Calculated properties

Within PET-OMAD-S (machine-learned potential), Ga3AlAs4 (Pmm2) (+2% (100) biaxial strain) is found to have a volume of 23.4 Å³/atom. Within DFT-LDA, 8H-ZnS (P63mc) (under uniaxial strain of +4.5% in the [0001] direction) is found to have a volume of 19.4 Å³/atom. As measured, unstrained ZnS (8-layer polytype, P63mc) has a volume of 19.71 Å³/atom (diffraction). Within PET-OMat-S (machine-learned potential), YSeH (P-6m2) (+0.5% biaxial strain in the (0001) plane) is found to have a volume of 16.9 Å³/atom. Pd2TeSe3 (P21) (-0.75% (010) biaxial strain) was studied in GGA-PBEsol, where its volume equals 20.4 Å³/atom. fcc Al was studied in GGA-PBE, where its volume equals 16.5 Å³/atom. In the lab, Al (Fm-3m) shows a volume of 16.60 Å³/atom (diffraction). Within r2SCAN+D3(BJ)-ATM, 1T-HfS2 (P-3m1) is found to have a volume of 22.6 Å³/atom. Within vdW-DF-cx, WSSe (P-6m2) (-1% (0001) biaxial strain) is found to have a volume of 18.7 Å³/atom. Within DFT-LDA, AgS (F-43m) is found to have a volume of 21.1 Å³/atom. beta-WB (Cmcm) (+1.5% uniaxial strain along [001]) was studied in MACE-MPA-0 (machine-learned potential), where its volume equals 10.5 Å³/atom. Experimentally, unstrained WB (I41/amd) has a volume of 10.27 Å³/atom (diffraction). DyFe6Ga6 (Immm) was studied in GGA-PBE, where its volume equals 14.2 Å³/atom. Within PBE+U, SrCa2V2O8 (R-3m) is found to have a volume of 13.7 Å³/atom. Within GGA-PBEsol, PbZnSSe (P4/mmm) is found to have a volume of 22.3 Å³/atom.